First-principles data

- 3R-MoS2 (R3m): PBE+D3(BJ) calculated minimum vertical band gap 1.764 eV
- Zr2WTiSe8 (C2/m): rev-vdW-DF2 average interlayer spacing 6.141 angstrom
- Sc5Al2InN8 (Cmm2): r2SCAN (remark: doubtful: it includes the strain energy of another functional's geometry) excess enthalpy over a mechanical mixture of Cmm2 Sc5Al3N8 and Cmm2 Sc5In3N8 36.16 meV/atom
- Cu2NI (I-4m2): PET-OMAD-S (machine-learned potential) volume 19.3 Å^3/atom
- Ge3C(11-20) surface (P-6m2), 9.0 Å film: PBE (remark: doubtful) WF 4.35 eV
- Sc2In3AlN6(010) surface (C2/m), 14.4 Å film: HSE06 E_vac − E_CBM 3.09 eV
- MnP-type PdGe(100) surface, 11.4 Å film: r2SCAN density of states within about 0.2 eV of the Fermi energy 0.381 states/eV per atom
- Al3AsSb2 (P3m1): PBE calculated largest Eg near the Fermi energy 0.289 eV, calculated HOMO-LUMO gap 0.289 eV
- L12 PdCu3 (Pm-3m), Pt_Pd, 1 in 8: PBEsol (remark: doubtful: it includes the strain energy of another functional's geometry) substitution energy -0.14 eV
- rutile-type IrO2, P_O, 1 in 16: PBE (remark: doubtful: it includes the strain energy of another functional's geometry) substitution energy 2.33 eV
- InGaAl2N4 (P-42m), neutral V_In, 32-atom cell: HSE06@PBE (remark: doubtful) calculated largest Eg near the Fermi energy 1.012 eV
- AuCuSn8(100) surface (C222), 6.4 Å film: PET-OMat-S (machine-learned potential) specific surface energy 0.36 J m⁻²
- zinc blende InN(110) surface, 3.5 Å film: PBE ionisation energy 5.32 eV
- Mn2AlAs(100) surface (P2_1), 14.1 Å film: r2SCAN density of states within about 0.2 eV of the Fermi energy 0.508 states/eV per atom, spin polarization near EF -25.51 %, largest single-site spin moment (m_max) 3.414 Bohr magnetons
- TcNi (P4/mmm): PBE (remark: doubtful: it includes the strain energy of another functional's geometry) mixing enthalpy (reference states: Tc and Ni, both in space group Fm-3m) -0.579 meV/atom
- WMo3Te8 (Pmm2): PBE calculated largest Eg near the Fermi energy 0.746 eV, calculated HOMO-LUMO gap 0.746 eV
- Ta2O5 (Pbam), neutral V_O (site 1 of 3), 28-atom cell, O-rich: AM05 (remark: doubtful: it includes the strain energy of another functional's geometry) E_f 6.27 eV
- Na3LiAgCl3Br2 (Imm2): HSE06 calculated minimum vertical band gap 4.637 eV
- Ge2SiC (Pmm2), P_C, 25% P: r2SCAN (remark: doubtful: the cells may differ in a second way, such as a distortion that only some of them made, so their differences needn't come from the stated change) density of states within about 0.4 eV of the Fermi energy 0.181 states/eV per atom
- C40 TaSi2 (P6_222): LDA (remark: doubtful: it includes the strain energy of another functional's geometry) ΔHf -0.56 eV atom⁻¹ [observed: formation enthalpy -27.9 kcal/mol (298 K)]
- CdZnSSe (P3m1), (11-20) surface, 4.1 Å film: PBE ionisation energy 6.12 eV
- ZrTiO4 (I-4m2): PBEsol calculated E_gap 2.19 eV [observed: ZrTiO4 (alloy, Pbcn): band gap 3.65 eV (diffuse reflectance at room temperature)]
- NbNiAl2(100) surface (I-4m2), 5.7 Å film: LDA density of states within about 0.2 eV of the Fermi energy 0.774 states/eV per atom
- KNaAu2 (P4/mmm), (110) surface, 5.3 Å film: PBE calculated E_gap 0.00 eV
- rutile SnO2 (P4_2/mnm): revPBE (remark: doubtful: it includes the strain energy of another functional's geometry) ΔHf -1.31 eV atom⁻¹ [observed: formation enthalpy -138.1 kcal/mol (291 K)]
- Ni2CuSn (Ama2), (100) surface, 8.5 Å film: PET-OMat-S (machine-learned potential) specific surface energy 1.20 J m⁻²
- TaTi3Si4 (Pmmm), neutral V_Ta, 32-atom cell: PBEsol density of states within about 0.4 eV of the Fermi energy 0.611 states/eV per atom
- TaTi (Pm-3m): PW91 calculated E_gap 0.00 eV
- AlB2P3(11-20) surface (P3m1), 8.5 Å film: r2SCAN (remark: doubtful: it includes the strain energy of another functional's geometry) specific surface energy 0.97 J m⁻²
- TaRu3 (Pm-3m), (111) surface, 6.7 Å film: PBE density of states within about 0.2 eV of the Fermi energy 1.196 states/eV per atom
- TaSiC2(11-20) surface (P3m1), 6.4 Å film: LDA WF 4.20 eV
- rutile VO2(001) surface (P4_2/mnm), 5.7 Å film: PBE density of states within about 0.2 eV of the Fermi energy 0.495 states/eV per atom, spin polarization near EF 99.22 %, largest single-site spin moment (m_max) 1.126 Bohr magnetons